DFT results

[SevenNet-l3i5 (machine-learned potential)] monoclinic Mn4FeNiB4 (C2/m) (remark: without LO-TO splitting): ω_max(Γ) = 819 cm^-1
[PBE+D3(BJ)] CuAlI4, isolated sheet, -0.5% in-plane biaxial strain (remark: without LO-TO splitting): ω_max(Γ) = 304 cm^-1
[PET-OMat-S (machine-learned potential)] Pd5RuGe3 (Amm2) (remark: without LO-TO splitting): ω_max(Γ) = 263 cm^-1
[DFT (PBE)] orthorhombic CdHgPCl (Pmm2), +2.4% equibiaxial strain in (010) (remark: without LO-TO splitting): ω_max(Γ) = 363 cm^-1
[RPBE] diamond cubic elemental silicon (Fd-3m) (remark: without LO-TO splitting): ω_max(Γ) = 498 cm^-1 [experiment: highest zone-centre phonon = 520 cm⁻¹ (Raman scattering)]
[DFT (PBE)] tetragonal Rb2Na2PBr (P4mm) (remark: without LO-TO splitting): ω_max(Γ) = 235 cm^-1
[PET-MAD-S 1.6 (machine-learned potential)] trigonal Sn3C2Ge (P3m1) (remark: without LO-TO splitting): ω_max(Γ) = 598 cm^-1
[DFT (PBE)] orthorhombic Ga3PAs2 (Imm2), under uniaxial strain of -0.75% in the [001] direction (remark: without LO-TO splitting): ω_max(Γ) = 341 cm^-1
[DFT (PBE)] rhombohedral InAlTe2 (R-3m) (remark: without LO-TO splitting): ω_max(Γ) = 258 cm^-1
[DFT (PBEsol)] rock-salt MgS (Fm-3m) (remark: without LO-TO splitting): ω_max(Γ) = 245 cm^-1 [experiment: highest zone-centre phonon = 240 cm⁻¹ (infrared spectroscopy)]
[SevenNet-l3i5 (machine-learned potential)] cubic Zr3SiC4 (P-43m) (remark: without LO-TO splitting): ω_max(Γ) = 734 cm^-1
[rev-vdW-DF2] hexagonal MoSeTe (P-6m2), +1.2% equibiaxial strain in (0001) (remark: without LO-TO splitting): ω_max(Γ) = 325 cm^-1
[DFT-LDA] InAlN2 (P3m1) (remark: without LO-TO splitting): ω_max(Γ) = 723 cm^-1
[DFT (PBE)] hexagonal GaNbC2 (P63mc), with the lattice vectors of GaVC2 (remark: without LO-TO splitting): ω_max(Γ) = 828 cm^-1
[SevenNet-l3i5 (machine-learned potential)] rhombohedral Co2PdNi2 (R-3m) (remark: without LO-TO splitting): ω_max(Γ) = 322 cm^-1
[DFT (PBEsol)] orthorhombic CdHg2Zn2Te5 (Imm2), under uniaxial strain of +2.25% in the [100] direction, other dimensions fixed (remark: without LO-TO splitting): ω_max(Γ) = 172 cm^-1